Calculated properties

ZnSnAsP (space group Cc, monoclinic); r2SCAN; Hill shear modulus: 39.56 GPa; Young's modulus E in the Hill approximation: 99.35 GPa; isotropic Poisson ratio (VRH): 0.256; v_L (polycrystal): 4.890 km/s; aggregate shear-wave velocity V_S: 2.802 km/s; Θ_D (elastic): 321.8 K
ordered Ge0.5Si0.5C (space group P3m1, trigonal), point defect V_C (q = 0) (next to 1 Ge and 3 Si), under -1% of biaxial strain in the (0001) plane, 32-atom cell; HSE06; calculated widest DOS gap near the Fermi level E_F: 0.669 eV; calculated energy gap between occupied and unoccupied states: 0.390 eV
Si3N4, (0001) surface slab, about 7 Å thick, with P for the outermost N; PBEsol; calculated minimum direct energy gap: 1.708 eV
Cd6ZnTe7 (space group Cm); MACE-MPA-0 (machine-learned potential); formation energy from the elements: -0.5 eV/atom
HfNbO4(100) slab (space group Pmmn, orthorhombic), 5.4 Å film; PW91; N(E) within ~0.2 eV of E_F: 0.312 states/eV per atom
beta-MoB(001) slab, 9.2 Å film; MACE-MPA-0 (machine-learned potential); surface formation energy: 3.4 J/m²
V2W5N7 (space group Amm2, orthorhombic); PBE; length of lattice vector a: 2.822 Å; b lattice parameter: 2.852 Å; length of lattice vector c: 34.40 Å
AuCu3-type ScIn3 (space group Pm-3m), (111) surface, 7.7 Å film; LDA+SOC (remark: doubtful); N(E) within ~0.2 eV of E_F: 0.695 states/eV per atom
PdAs2(001) slab (space group Pa-3, cubic), 12.0 Å film; MACE-MPA-0 (machine-learned potential); surface formation energy: 0.7 J/m²
NiFe(11-20) slab (space group P-6m2, hexagonal), 7.5 Å film; EAM (force field); surface formation energy: 1.8 J/m²
TiNbS4(010) slab (space group Cmmm, orthorhombic), 8.4 Å film; PBEsol; electronic DOS g(E_F): 0.618 states/eV per atom
NiCoAl4 (space group I422, tetragonal); LDA; N(E) within ~0.4 eV of E_F: 0.496 states/eV per atom
PtNiGeSi (space group P4mm, tetragonal); revPBE (remark: doubtful: it includes the strain energy of another functional's geometry); formation energy from the elements: -0.3 eV/atom
3C-SiC(110) slab (space group F-43m, cubic), 4.6 Å film, hydrogen-capped; PBE; valence band maximum below the vacuum level: 5.2 eV
ordered Ge0.25Si0.75(110) slab (space group Cmcm, orthorhombic), 12.7 Å film, hydrogen-capped; HSE06@PBE; calculated energy gap: 1.5 eV
Zn2Cd2Se2STe (space group Pmm2); PBE; formation energy from the elements: -0.6 eV/atom
ordered SnS0.5Se0.5 (space group Pmn21, orthorhombic); rev-vdW-DF2; calculated widest DOS gap near the Fermi level E_F: 0.760 eV; calculated energy gap between occupied and unoccupied states: 0.760 eV
thortveitite-type Cd2As2O7(110) slab, 16.4 Å film; LAK (remark: doubtful: it includes the strain energy of another functional's geometry); surface formation energy: 0.6 J/m²
ZrSiO4 (space group I41/amd); PBEsol; mean atomic volume: 11 A^3/atom [measured: volume 10.95 Å³/atom (diffraction)]
GeSSe, point defect V_S (q = 0) in a sheet, 36-atom cell, from the pure elements; SCAN (remark: doubtful: it includes the strain energy of another functional's geometry); E_f: 0.6 eV
PdAu, (110) film, about 10 Å thick ({100} on the underlying cubic axes), with Ag for the outermost Au; PBEsol; WF: 5.0 eV
L21 Ru2FeSn; PBEsol; magnetic moment per atom: 1.0 Bohr magnetons per atom [measured: saturation moment per atom 0.825 μB (Heusler, 77 K, in a field of 7 kOe)]
wurtzite InP (space group P63mc); PBE; length of lattice vector a: 4.207 Å; length of lattice vector c: 6.901 Å; ρ: 4.578 g/cc; ⟨d_NN⟩: 2.578 Å; shortest interatomic distance: 2.578 Å [measured: InP (F-43m): density 4.8 g/cm³ (given as specific gravity); InP (P63mc): a = 4.142, c = 6.801 Å (nanostructure, X-ray diffraction)]
LiBr (space group I4/mmm, tetragonal), point defect Te_Br, under +2% of biaxial strain in the (001) plane, 1 in 16; PBE; M_tot per cell: 1 Bohr magnetons; largest local magnetic moment (spin contribution): 0.305 Bohr magnetons